Simulation summary

Compound & Symmetry & System & measured & Method & Calculated VBM–CBM gap [eV] \\
\hline
BiSbSe3 & - & sheet, +2% biaxial strain in its plane & - & SCAN & 0.51 \\
CsGeI₃ & Pm3̄m, #221 & in the CsSnI₃ lattice & unstrained CsGeI3 (R3m): band gap 1.51 eV (20 K, band-edge photoluminescence peak) & DFT (PBEsol) & 0.84 \\
ordered InSb₀.₅As₀.₅ & P4̄m2, #115 & - & InSb0.5As0.5 (alloy, zinc blende, F-43m): band gap 0.11 eV (film, 5 K, magneto-infrared transmission) & PBE+D3(BJ) & 0.00 \\
ordered PdGe₀.₅Si₀.₅ & P2₁/m, #11 & sheared by +3% between the [001] and [100] axes & - & DFT (PBEsol) & 0.00 \\